First-principles data

- WPt3 (P4/mmm): optB88-vdW V/N 15.7 Å³ per atom
- Ca3In2Ga (Cmmm): r2SCAN meta-GGA mean density of states in a window of roughly ±0.2 eV centred on EF 0.409 states/eV per atom, Drude plasma energy ħω_p averaged over directions 6.122 eV, ⟨ρλ⟩ (orientational average) 12.62 10⁻¹⁶ Ω m²
- Ga2AlAsSb2 (I-4m2), -3% uniaxial strain along [110]: PET-OMat-S (machine-learned potential) (remark: without LO-TO splitting) ω_max(Γ) 251 1/cm
- CoFePt2 (I-4m2): AM05 (remark: not the ground state) mean density of states in a window of roughly ±0.2 eV centred on EF 1.448 states/eV per atom, average Fermi velocity 2.106 10⁵ m/s, spin polarization near EF 14.33 %, maximum local spin moment 2.853 Bohr magnetons
- Ca3Cu2Ga (P4/mmm): MACE-MPA-0 (machine-learned potential) elastic constant C44 26.34 GPa, Poisson's ratio (Hill) 0.234, polycrystalline longitudinal sound velocity 4.326 km s⁻¹, transverse elastic wave velocity in the polycrystal 2.549 km s⁻¹, Debye temperature derived from elastic moduli 294.2 K
- Li2SnGeBr6 (R3): MACE-MPA-0+D3(BJ) (machine-learned potential) elastic constant C44 9.77 GPa, Poisson's ratio (Hill) 0.316, polycrystalline longitudinal sound velocity 2.741 km s⁻¹, transverse elastic wave velocity in the polycrystal 1.422 km s⁻¹, Debye temperature derived from elastic moduli 157.0 K
- BiAsTe3 (P2_1/m): DFT (PBEsol) effective mass of electrons 0.16 mₑ
- Sc4Zn3CdSn4 (Imm2): DFT-LDA (remark: doubtful: it includes the strain energy of another functional's geometry) formation enthalpy -0.45 eV atom⁻¹
- GaIn2BP4 (Pm): evGW0@r2SCAN calculated lowest direct bandgap 1.241 eV
- Mo2O2BrCl7 (P1): rVV10 formation enthalpy -1.28 eV atom⁻¹
- LaZr3N4 (Pm-3m): HSEsol mean density of states in a window of roughly ±0.2 eV centred on EF 0.255 states/eV per atom
- Cu2Lu2STe3 (C2), on the lattice of Cu2In2STe3: DFT (PBEsol) (remark: without LO-TO splitting) ω_max(Γ) 324 1/cm
- Sc2TeS (P6_3/mmc), -2.4% biaxial strain in the (0001) plane: DFT (PBEsol) V/N 19.6 Å³ per atom
- rhombohedral KNbO3 (R3m): HSE12s calculated lowest direct bandgap 4.870 eV
- Ga3Al3N2Sb4 (P3m1): DFT-LDA mean density of states in a window of roughly ±0.4 eV centred on EF 0.250 states/eV per atom
- TiZn (P4/nmm), on the lattice of TiAg: r2SCAN meta-GGA (remark: doubtful) average Fermi velocity 2.788 10⁵ m/s
- Al4GaNPAs3 (Cm): LC-ωPBE calculated lowest direct bandgap 5.821 eV
- K5PS (P4/mmm): HSE06 hybrid DFT formation enthalpy -0.58 eV atom⁻¹
- CdSiO3 (Ibam): DFT (PBEsol) formation enthalpy -2.08 eV atom⁻¹ [experiment: CdSiO3 (phase not stated): formation enthalpy = -1189 kJ/mol (298 K)]
- Sr5Ga (P4/mmm), on the lattice of Ca5Ga: r2SCAN+D3(BJ) mean density of states in a window of roughly ±0.2 eV centred on EF 0.920 states/eV per atom
- WMoRuPt (Pmmm), on the lattice of NbMoRuPt: DFT (PBEsol) ρ(300 K) 14.1 μΩ·cm
- Lu2Y2GaN5 (R-3m): DFT (PBEsol) calculated band gap 0.28 eV
- ZnGeN2 (R-3m): PBEsol+U effective mass of electrons 0.36 mₑ
- NaKTe (F-43m): mTASK (remark: doubtful) direction-averaged hole mass mh (harmonic mean) 2.430 mₑ
- NbV5 (C2/m): mBEEF calculated band gap 0.00 eV
- NbPd4 (I4/m), -1.5% biaxial strain in the (001) plane, other dimensions held: r2SCAN meta-GGA mean density of states in a window of roughly ±0.2 eV centred on EF 0.700 states/eV per atom, strain energy Es 9.547 meV per atom, average in-plane stress (tensile positive) -6.999 GPa
- SrPt2ZnMg (I-4m2): PBEsol+SOC mean density of states in a window of roughly ±0.2 eV centred on EF 0.374 states/eV per atom
- CaLa2InS (P4/mmm): DFT (PBEsol) elastic constant C33 105.9 GPa, elastic constant C44 18.72 GPa, Poisson's ratio (Hill) 0.266, polycrystalline longitudinal sound velocity 4.239 km s⁻¹, transverse elastic wave velocity in the polycrystal 2.393 km s⁻¹, Debye temperature derived from elastic moduli 251.8 K
- Ta6VCr2Co3 (Immm): AM05 net magnetization 0.19 Bohr magnetons per atom
- calcium peroxide (CaO2) (C2/c), +1% uniaxial strain along [010]: r2SCAN meta-GGA distance from O to its farthest first-shell neighbor 1.490 Å, strain averaged over the two transverse directions -0.278 %
- wurtzite cadmium telluride (P6_3mc), +1% uniaxial strain along [0001], other dimensions held: CHGNet 0.3.0 (machine-learned potential) (remark: without LO-TO splitting) ω_max(Γ) 110 1/cm [experiment: unstrained CdTe (F-43m): highest zone-centre phonon = 141 cm⁻¹ (Raman scattering)]
- IrSF (P3m1): GW (G0W0 from r2SCAN) calculated band gap 2.50 eV